* VWAsP [Pmn21]: r2SCAN (remark: metallic, and in good metals electrons carry most of the heat) K/G 1.47, v_l 5.64 km s⁻¹, shear sound velocity 3.37 km s⁻¹, Debye-averaged speed of sound 3.73 km s⁻¹, T_D 450 K, κ_ph,min 1.1 W m⁻¹ K⁻¹
* tungsten(IV) sulfide [P-6m2, #187]: HSE06 calculated minimum direct band gap 2.27 eV, calculated band gap with SOC 1.59 eV, calculated smallest direct gap including spin–orbit coupling (SOC) 2.02 eV [experiment: WS2 (P-6m2): optical gap 1.97 eV (film, 1 layer, optical absorption edge); WS2 (phase not stated): smallest direct gap 1.93 eV (single crystal, 5 K, exciton transition at K point, optical absorption)]
* Ga1 H3 Li1 [P2_1/c, #14]: r²SCAN shifted to the HSE06 gap n_b(589 nm) 1.93, refractive index n for 589 nm light polarised at 19° to the c axis 1.96, principal refractive index at 589 nm (35° from a) 2.06
* Ga1 Pt1 V2 [P4/mmm, #123]: r2SCAN main component V_zz of the EFG tensor at V 2.63 ×10²¹ V/m², EFG asymmetry parameter η at the V site 0.12, V quadrupolar coupling magnitude 3.31 MHz, highest NQR transition frequency for V 0.707 MHz, main component V_zz of the EFG tensor at Ga -4.47 ×10²¹ V/m², EFG asymmetry parameter η at the Ga site 0.00
* Ge2 Pd8 Sn1 [Immm, #71]: r2SCAN interband imaginary permittivity ε″ at 3 eV 9.1, interband imaginary permittivity ε″ at 5 eV 6.3
* FeCo7Ir2 [P-1]: r2SCAN Drude plasma frequency 4.51 eV, rms band velocity at the Fermi level 3.79 ×10⁵ m/s, ρλ 11.2 ×10⁻¹⁶ Ω m², smallest principal plasma frequency 3.97 eV, largest intraband plasma frequency 5.20 eV, ρλ product along the best axis 9.31 ×10⁻¹⁶ Ω m²
* Al1 Mg1 Pd1 Sc1 [F-43m, #216]: r2SCAN shortest Mg–Al bond length 2.81 Å, shortest Sc–Mg bond length 2.81 Å, shortest Sc–Pd bond length 2.81 Å
* C8H7ClO2 [P21/c]: r²SCAN+rVV10 convex hull distance ΔE_hull 188 meV per atom, cohesive energy 5.02 eV/atom, ρ 1.53 g/cc